Computed values

compound, symmetry, method, static dielectric constant κ, experiment
Ge2VO6, C2/c, "r2SCAN+U, with HSE06's ε∞", 14.9, -
AlVO4, P-1, r2SCAN+U, 8.7, -
ZnBe2Te3, Cc, HSEsol, 8.7, -
ScAsO4, I4_1/a, DFT (r2SCAN), 14.9, -
Ho3O4I, Cmcm, DFT (r2SCAN), 11.8, -
ZnInAlS4, I-4, DFT (r2SCAN), 8.3, -
CsAsF4, P21, DFT (r2SCAN), 5.7, -
LuMoO4, P-1, r2SCAN0, 15.7, -
mullite-type Bi2Al4O9, -, hybrid DFT (HSE06), 12.4, -
CaV2O6, C2/m, r2SCAN+U, 11.1, "static permittivity 10.2 (ceramic, microwave frequency)"
chalcopyrite AgAlS2, -, r2SCAN+rVV10, 7.5, -
LuP3O9, Cc, r2SCAN+rVV10, 5.7, -
2H-CuAlO2, P63/mmc, r2SCANh, 8.6, "CuAlO2 (R-3m): static permittivity 9.3 (single crystal, in the basal plane, infrared reflectance and fringe fit)"
CaFe2O4-type SrY2O4, -, hybrid DFT (HSE06), 19.4, "static permittivity 15.4 (polycrystal, microwave measurement at 11 GHz)"
ordered Sr0.5Ca0.5Ga2O4, P2_1, DFT (r2SCAN), 9.4, -
Li2SiO3, Cmc2_1, hybrid DFT (HSE06), 6.2, static permittivity 6.7 (1 kHz to 10 MHz)
ScInS3, I4_1/amd, hybrid DFT (HSE06), 12.4, -
ilmenite-type LiNbO3, -, hybrid DFT (HSE06), 23.6, "LiNbO3 (R3c): static permittivity 28 (single crystal, 298 K, component along modulating field)"
Cu2MgSiSe2S2, C2, r2SCANh, 8.0, -
dolomite-type MgSn(BO3)2, -, DFT (r2SCAN), 8.1, -
TiNb3O6, R-3, hybrid DFT (HSE06), 19.0, -
Sr4As2O, I4/mmm, DFT (r2SCAN), 37.0, -
RbKSbF5, Cmcm, hybrid DFT (HSE06), 6.8, -
BeSO4, I-4, r2SCANh, 4.2, -